DFT results

crystal & symmetry & case & functional & remark & result & observed \\
\hline
tetragonal Sn7Co5 & I4mm & - & DFT (r2SCAN) & - & V/N 17.7 Å³ per atom & - \\
triclinic InSe3 & P1 & - & HSE06, with r2SCAN's spin-orbit correction & - & calculated band-gap energy (Eg) in the PV cell 1.39 eV & - \\
Ruddlesden-Popper Ti2Ca3O7 & - & - & hybrid DFT (HSE06) & - & formation energy from the elements -3.23 eV/atom & formation enthalpy = -3999.1 kJ/mol, or -3.454 eV/atom (298 K) \\
monoclinic Ru4Ca3SrO12 & Pm & - & DFT (r2SCAN) & - & V/N 11.6 Å³ per atom & - \\
chalcopyrite GaLiTe2 & - & - & DFT (r2SCAN) & - & G-modulus 15 GPa; E 37.5 GPa & - \\
orthorhombic CrScMgS4 (110) & Imma & - & DFT (r2SCAN) & - & E_surf 0.62 J/m² & - \\
PuGa5 & I4/mmm & - & DFT (r2SCAN) & - & formation energy from the elements -0.33 eV/atom & - \\
tetragonal Ga4Co2Mn & P4/mmm & - & DFT (r2SCAN) & - & formation energy from the elements -0.19 eV/atom & - \\
B20 CoSi & - & - & DFT (r2SCAN) & - & G-modulus 132 GPa; E 337 GPa & - \\
MnSiF6 & R-3 & start: HSE06 & spin-polarised G0W0 from HSE06 (with r2SCAN+U's spin-orbit coupling added) & - & SOC-corrected G₀W₀ bandgap (HSE06 starting point) 9.97 eV; exchange splitting of the conduction band minimum from G0W0 on top of HSE06 including spin-orbit coupling 0.00 eV; energy of the lowest unoccupied d state above the CBM (G0W0 on HSE06, with SOC) 1.90 eV & - \\
MoZn7 & Fm-3m & (100) surface & DFT (r2SCAN) & - & E_surf 1.24 J/m² & - \\
barytocalcite BaCaC2O6 & - & - & diffusion Monte Carlo on cohesion (with LDA's fixed nodes, against r2SCAN) & - & diffusion Monte Carlo correction to the cohesive energy -0.08 eV/atom & - \\
orthorhombic PdSr2O3 & Immm & - & hybrid DFT (HSE06) & - & calculated bandgap energy 2.05 eV & - \\
LiVN2 & Pna21 & - & the RPA on formation and cohesion (on r2SCAN's orbitals) & - & energy of formation from the elements within the RPA -0.75 eV/atom & - \\
Ag2I3Br & P21/m & (010) surface & r2SCAN+rVV10 & - & E_surf 0.23 J/m² & - \\
YGa2 & P6/mmm & - & r2SCAN+rVV10 & - & formation energy from the elements -0.79 eV/atom & formation enthalpy = -204.3 kJ/mol (powder, high-temperature direct synthesis calorimetry) \\
MgGeAs2 & I-42d & - & the RPA on formation and cohesion (on r2SCAN's orbitals) & from grey As & energy of formation from the elements within the RPA -0.35 eV/atom & - \\
Ni3Si & Pm-3m & (221) surface, no spin & DFT (r2SCAN) & - & E_surf 2.42 J/m² & - \\
tetragonal InCaP & P4/nmm & - & r2SCAN+rVV10 & - & volumetric mass density 4.05 g/cm^3; energy above the convex hull of competing phases 46 meV atom⁻¹; cohesive energy of the solid 3.68 eV/atom; Fermi-level density of states 0.25 per eV per atom & - \\
wurtzite AlN & P6_3mc & - & DFT (r2SCAN) & - & volumetric mass density 3.27 g/cm^3; energy above the convex hull of competing phases -1623 meV atom⁻¹; cohesive energy of the solid 5.82 eV/atom & density = 3230 kg/m³, or 3.23 g/cm³ (wurtzite, 300 K), cohesive energy = 266.96 kcal/mol (enthalpy of atomisation at 298.15 K) \\
LiCaFeF6 & P-31c & - & hybrid DFT (HSE06) & - & calculated lowest direct bandgap 5.42 eV; volumetric mass density 3.19 g/cm^3; energy above the convex hull of competing phases -15 meV atom⁻¹ & - \\
walstromite (Ca2BaSi3O9) & - & - & diffusion Monte Carlo on cohesion (with LDA's fixed nodes, against r2SCAN+rVV10) & - & diffusion Monte Carlo correction to the cohesive energy -0.13 eV/atom & - \\
monoclinic HgCu2GeTe2Se2 & C2 & - & r2SCAN+rVV10 & - & formation energy from the elements -0.20 eV/atom & - \\
monoclinic CeNa2O3 & C2/c & - & DFT (r2SCAN) & - & bulk elastic modulus 69 GPa & - \\